{"formula": "tetragonal CaTiO3 perovskite", "case": "under uniaxial strain of +1.5% in the [110] direction", "measured": "unstrained CaTiO3 (I4/mcm): volume 11.76 Å³/atom (298 K, diffraction)", "xc": "DFT-PBEsol", "V/N [Å³ per atom]": 11.2}
{"formula": "keatite (SiO2)", "case": "under uniaxial strain of +0.75% in the [001] direction", "measured": "unstrained SiO2 (P41212): volume 13.34 Å³/atom (diffraction)", "xc": "DFT-PBEsol", "V/N [Å³ per atom]": 14.4}
{"formula": "C16H10HgN4O2", "sg": "P-1, triclinic", "case": "pressurized to 2 GPa", "measured": "C16H10HgN4O2 (P-1) at ambient pressure: volume 10.44 Å³/atom (85 K, diffraction)", "xc": "rVV10", "V/N [Å³ per atom]": 9.4}
{"formula": "Ta2TiSiC4", "sg": "P3m1, trigonal", "xc": "r2SCAN+SOC", "V/N [Å³ per atom]": 12.9}